First-principles data

B2 ScRu, uniaxially strained by -2.4% along [001]
functional: MACE-MPA-0 (machine-learned potential)
cell volume per atom: 16.4 Å³/atom
lab value: unstrained ScRu (Pm-3m): volume = 16.43 Å³/atom (diffraction)

hcp Mg (P63/mmc)
functional: PW91
cell volume per atom: 22.9 Å³/atom
lab value: volume = 23.24 Å³/atom (diffraction)

VSSe (P-6m2), +2% equibiaxial strain in (0001)
functional: PBE+D3(BJ)
cell volume per atom: 18.3 Å³/atom

VNbSiN (R3m), at p = 1.5 GPa
functional: DFT-PBEsol
cell volume per atom: 12.3 Å³/atom

ordered CdS0.75Se0.25 (Pmm2), +1.6% equibiaxial strain in (001)
functional: DFT-PBEsol
cell volume per atom: 25.8 Å³/atom

ordered Ge0.25Si0.75 (R3)
functional: DFT-PBEsol
cell volume per atom: 20.6 Å³/atom

magnesium sulphide (P63mc)
functional: MACE-MPA-0 (machine-learned potential)
cell volume per atom: 23.2 Å³/atom
lab value: MgS (Fm-3m): volume = 17.61 Å³/atom (diffraction)

GeSi3C3Sn (C2), +4.5% biaxial strain in the (001) plane
functional: PET-OMAD-S (machine-learned potential)
cell volume per atom: 14.6 Å³/atom

AuInSSe (I212121)
functional: MACE-MPA-0 (machine-learned potential)
cell volume per atom: 26.5 Å³/atom

ordered W0.5Mo0.5C (Pmm2), uniaxially strained by +1.6% along [010]
functional: DFT (r2SCAN)
cell volume per atom: 10.5 Å³/atom

BeZnSeTe (Pmm2), +3.6% equibiaxial strain in (100)
functional: DFT (LDA)
cell volume per atom: 22.8 Å³/atom

YAg2 (I4/mmm)
functional: DFT (r2SCAN)
cell volume per atom: 21.2 Å³/atom

Ag4PdNiSn2 (Pm), +3% equibiaxial strain in (001)
functional: SevenNet-0 (machine-learned potential)
cell volume per atom: 17.9 Å³/atom

CuInF4 (Cmmm)
functional: SevenNet-0 (machine-learned potential)
cell volume per atom: 14.7 Å³/atom

tetragonal barium titanium oxide (P4mm)
functional: PET-OMAD-S (machine-learned potential)
cell volume per atom: 12.7 Å³/atom
lab value: volume = 12.86 Å³/atom (diffraction)

MnBiS3 (C2/m)
functional: DFT (LDA)
cell volume per atom: 20.4 Å³/atom